{"compound": "LaCoP", "space_group": "I4_1md, #109", "system": "+0.8% (001) biaxial strain", "method": "HSE06", "theoretical electronic band gap [eV]": 0.0}
{"compound": "delafossite CuAlO2", "space_group": "R-3m", "method": "LDA", "ε_s": 9, "experiment": "static permittivity = 9.3 (single crystal, in the basal plane, infrared reflectance and fringe fit)"}
{"compound": "RuPt", "space_group": "P4/nmm, #129", "method": "HSE06", "near-Fermi-level density of states (DOS, window half-width ≈ 0.2 eV) [states/eV per atom]": 0.571, "Fermi velocity averaged over the Fermi surface [10⁵ m/s]": 7.665}
{"compound": "In4AlPSb4", "space_group": "I-4m2, #119", "method": "r2SCAN", "harmonic mean of the directional hole effective masses [m_e]": 0.075}
{"compound": "Ba2CuSi", "space_group": "R3m", "method": "r2SCAN", "E_f [eV atom⁻¹]": -0.3}
{"compound": "AgZn2InSe4", "space_group": "I-42m", "system": "-4.5% biaxial strain in the (001) plane", "method": "AM05", "remark": "without LO-TO splitting", "highest Γ-point phonon frequency [cm⁻¹]": 231}
{"compound": "Ga2TeS", "space_group": "R3m, #160", "method": "PBEsol", "remark": "without LO-TO splitting", "highest Γ-point phonon frequency [cm⁻¹]": 198}
{"compound": "TaW5Li4", "space_group": "Cmmm", "method": "PBEsol", "E_f [eV atom⁻¹]": 0.6}
{"compound": "Au2AlAsS4", "space_group": "P1, #1", "method": "r2SCAN", "remark": "doubtful: it relaxed to a cell whose proportions differ from the given one's by over 8%", "θ_D from the mean sound velocity [K]": 153.9}
{"compound": "Cd2SnO4", "space_group": "C2/m, #12", "method": "PBEsol", "effective mass of electrons [m_e]": 0.22, "experiment": "Cd2SnO4 (phase not stated): electron mass = 0.25 m_e (film, degenerate n-type, highest value among samples, infrared plasma reflectivity)"}
{"compound": "In3GaAl2As6", "space_group": "P3m1, #156", "method": "PET-MAD-S 1.6+D3(BJ) (machine-learned potential)", "stiffness matrix element C44 [GPa]": 25.97, "ν_VRH": 0.286, "Vickers hardness H_V from an empirical formula [GPa]": 4.769, "polycrystalline P-wave velocity [km/s]": 4.574, "polycrystalline shear wave velocity [km/s]": 2.505, "θ_D from the mean sound velocity [K]": 283.5}
{"compound": "Al5P4As", "space_group": "I-4m2", "system": "-3.6% uniaxial strain along [100], other dimensions held", "method": "WC", "theoretical electronic band gap [eV]": 1.0}